First-principles data

Compound & Space group & System & experiment & Functional & Mean atomic volume [Å3/atom] \\
\hline
ZrTe$_2$ & R$\bar{3}$m & external pressure of 1.5 GPa & - & SCAN+rVV10 & 30.4 \\
Nowotny–Juza LiMgAs & - & - & - & SCAN & 19.4 \\
YPb$_2$SbO$_6$ & C2/m & - & YPb2SbO6 (C2/c): volume = 14.33 Å³/atom (300 K, diffraction) & r2SCANh+SOC & 14.2 \\
Ti$_2$VGeSi$_5$ & C2 & - & - & DFT-HSE06 & 13.6 \\